DFT results

An ultrathin sheet of S7SeZr4 (Cm) (2 layers) was studied in GW (G0W0 from PBEsol), where its computed minimum vertical band gap equals 1.956 eV. Ba4SSe3 (R-3m) was studied in HISS, where its computed minimum vertical band gap equals 3.385 eV and its hole effective mass (harmonic mean over directions) equals 0.544 m_e. Within HSE06 hybrid DFT, the (010) surface of SrW2O6 (C2/m) (13.2 Å film) is found to have a computed minimum vertical band gap of 2.736 eV. A sheet of GeAsSe (C2/m) (5 layers) was studied in optB86b-vdW, where its computed minimum vertical band gap equals 0.439 eV. Bi2MgSr2 (Cmc2_1) was studied in r2SCAN meta-GGA, where its computed minimum vertical band gap equals 1.018 eV. AsBiHg(11-20) surface (R3m) (6.0 Å film) was studied in HSE12s+SOC, where its computed minimum vertical band gap equals 0.357 eV. A sheet of TiSn4S9Se (Cm) (2 layers) was studied in EV93, where its computed minimum vertical band gap equals 0.830 eV. Within optPBE-vdW, Mg2N3Ta(010) surface (C2/m) (13.9 Å film) is found to have a computed minimum vertical band gap of 0.285 eV. Within r2SCAN meta-GGA, Cs2STe2Zn2 (C2/m) is found to have a computed minimum vertical band gap of 2.073 eV. The (110) surface of Ba2CaTeO6 (Fm-3m) (11.8 Å film) was studied in HSE06 hybrid DFT, where its computed minimum vertical band gap equals 3.806 eV. Br2Cl4K2S(101) surface (I4/m) (17.0 Å film) was studied in HSEsol, where its computed minimum vertical band gap equals 2.672 eV. Within HSE06 hybrid DFT, the (010) surface of LaO2 (C2/m) (4.1 Å film) is found to have a computed minimum vertical band gap of 4.140 eV. Br4Cl2HfIn2(110) surface (C2/m) (11.7 Å film) was studied in HISS, where its computed minimum vertical band gap equals 3.987 eV. Measurements on B12Yb (Fm-3m) find a smallest direct gap of 0.18 eV (face-centered cubic, optical conductivity). Within HSE06 hybrid DFT, B12Yb (Fm-3m) (remark: 4f levels left out) is found to have a computed minimum vertical band gap of 0.663 eV. As measured, Cd0.8Zn0.2O (alloy, Fm-3m) has an optical gap of 2.52 eV (film, Optical gap). Within HISS, the (11-20) surface of Cd4ZnO5 (R3m) (3.5 Å film) is found to have a computed minimum vertical band gap of 2.978 eV. Within r2SCAN meta-GGA, CdMgTe3Zn(010) surface (Imm2) (6.7 Å film) is found to have a computed minimum vertical band gap of 2.191 eV. Experiment gives SrZnO2 (Pnma) a band gap of 3.95 eV (nanostructure, optical absorption edge). SrZnO2 (P3121) was studied in r2SCAN+D3(BJ), where its computed minimum vertical band gap equals 2.797 eV. Within DFT (PBEsol), the (100) surface of RbLiWO4 (I-4) (14.4 Å film) is found to have a computed minimum vertical band gap of 4.438 eV. IrP2(010) surface (P2_1/c) (5.8 Å film) was studied in HISS, where its computed minimum vertical band gap equals 1.365 eV. As2O6Sr(10-11) surface (P6_3/mcm) (3.9 Å film) was studied in HSE03, where its computed minimum vertical band gap equals 5.151 eV. O3Sr2Zn (C2/c) was studied in HSE06 hybrid DFT, where its computed minimum vertical band gap equals 4.175 eV. The (110) surface of PbCO2Cl (C2/m) (8.3 Å film) was studied in DFT-LDA, where its computed minimum vertical band gap equals 3.343 eV. MgPb3S3Se(010) surface (Cm) (10.2 Å film) was studied in HISS, where its computed minimum vertical band gap equals 1.617 eV. Within HISS, PbPo2Sn (R-3m) is found to have a computed minimum vertical band gap of 0.320 eV.